Crystal, Space group, Case, Theory, Remark, Result, measured
double perovskite barium calcium tungsten oxide, Fm-3m, -, PBEsol+D3(BJ), -, volume 14.3 Å³/atom, Ba2CaWO6 (I4/m): volume 14.76 Å³/atom (diffraction)
Cs2Al2P2S, C2/m, "+2% biaxial strain parallel to (001), zero out-of-plane strain", r²SCAN, without LO-TO splitting, highest optical phonon frequency at Γ 418 1/cm, -
TlPN2, Fd-3m, on the lattice of CsPN2, PET-MAD-S 1.6 (machine-learned potential), without LO-TO splitting, highest optical phonon frequency at Γ 1186 1/cm, -
Ru2Al7, P-31m, -, AM05, -, volume 14.7 Å³/atom, -
In2Ga5P3Bi4, R3m, -, PET-OMat-S (machine-learned potential), -, "C44 21.14 GPa; Poisson's ratio (Voigt–Reuss–Hill average) 0.273; speed of sound (longitudinal, polycrystalline) 3.476 km s⁻¹; isotropic aggregate VS 1.942 km s⁻¹; ΘD (elastic) 208.2 K", -
InAlS2, C2/c, -, PET-OMAD-S (machine-learned potential), -, "G_Hill 11.50 GPa; Young's modulus (Voigt–Reuss–Hill average) 29.81 GPa; Poisson's ratio (Voigt–Reuss–Hill average) 0.297; speed of sound (longitudinal, polycrystalline) 3.284 km s⁻¹; isotropic aggregate VS 1.766 km s⁻¹; ΘD (elastic) 205.8 K", -
HfSe2Cl2, P-1, -, PET-OMAD-S+D3(BJ) (machine-learned potential), without LO-TO splitting, highest optical phonon frequency at Γ 314 1/cm, -
MgCd4Te3S2, Cm, -, BEEF-vdW, -, formation energy from the elements -0.63 eV/atom, -
TiCr5, C2/m, under biaxial strain of -2.4% in the (010) plane, LDA (VWN), -, DOS near EF (about ±0.2 eV) 0.667 states/eV per atom, -
GdPd2In, Fm-3m, -, PBEsol+DMFT, 4f levels left out, calculated bandgap 0.00 eV, -
RhPdAg4, Pmmm, -, PBEsol, -, minimum optical phonon frequency ω_min at the Γ point (imaginary modes negative) 58.78 1/cm, -
RuNiAl2, Cmmm, -, LDA, -, DOS near EF (about ±0.2 eV) 0.237 states/eV per atom, -